First-principles data

crystal	symmetry	system	method	theoretical band gap [eV]	experimental value
orthorhombic GaTe (gallium(II) telluride)	Fmm2, No. 42	on the lattice of AlTe	vdW-DF-C09	0.29	unstrained GaTe (C2/m): band gap 1.66 eV (298 K)
hexagonal HfGe₂ (hafnium digermanide)	P6₂22, No. 180	-	GGA-PBEsol	0.00	HfGe2 (Cmcm): band gap 0 eV (a metal, no gap)
orthorhombic TaNiB₄	Cmmm, No. 65	-	HISS	0.00	-
hexagonal ZrAuAl	P-6m2, No. 187	-	HSE	0.00	-
3R-Lu₂CCl₂	-	-	LAK	1.35	-
Zr3S3SeTe2	Cm	-3% biaxial strain in the (001) plane	r2SCAN+D3(BJ)	0.31	-
tetragonal TiNb₂Ru₅Al₂	P4/mmm, No. 123	-	r²SCAN	0.00	-
orthorhombic NbRh₅	Cmmm, No. 65	-	HSE	0.00	-
CaTaGe	P4/nmm	-	GGA-PBEsol	0.00	-
LiCuInAlSe4	I-4	-	HISS	2.79	-
SnIn2GeN4	I-42m	-	TASK	0.00	-
monoclinic V₂Al₃	C2/m, No. 12	+2% uniaxial strain along [001]	HSE	0.00	-
ringwoodite (magnesium orthosilicate)	-	-3.6% biaxial strain in the (001) plane	PBE0-1/3	9.07	unstrained Mg2SiO4 (forsterite, Pnma): optical gap 7.5 eV (single crystal, onset of absorption, possibly excitonic, band gap may be higher, optical transmission)
rhombohedral NaLi₂BiBr₆	R-3, No. 148	+0.75% biaxial strain in the (0001) plane	GGA-PBEsol	3.28	-
tetragonal IrPtRu₂Ni₄Si₄	I4mm, No. 107	-	rev-vdW-DF2	0.00	-
vacancy-ordered layered perovskite cesium bismuth bromide	-	-1.5% biaxial strain in the (0001) plane	DD-r2SCANH	4.36	Cs3Bi2Br9 (P-3m1): band gap 2.56 eV (undoped)
orthorhombic Mg₂CdZnTe₄	Pmm2, No. 25	-	r²SCAN	2.03	-
trigonal Ga₇AlS₈	P3m1, No. 156	-0.5% uniaxial strain along [11-20]	DD-RSH-CAM	2.53	-
cubic Rb₄AuCl₃	Pm-3m, No. 221	-	HSE	4.07	-
scheelite-type zirconium orthosilicate	-	-	HSE	6.04	ZrSiO4 (I41/amd): band gap 7.1 eV (estimate from synchrotron-excited luminescence spectra)
tetragonal SnSi₇	I-42m, No. 121	-2% biaxial strain in the (001) plane	HSE	0.79	-
Ba2SF2	P-3m1	-	WC	3.37	-
tetragonal Ca₃SbBrCl₂	P4/mmm, No. 123	-	DD-RSH-CAM	3.37	-
Zr3SeTe5	P3m1	-1.6% biaxial strain in the (0001) plane	HSE06+D3(BJ)	0.00	-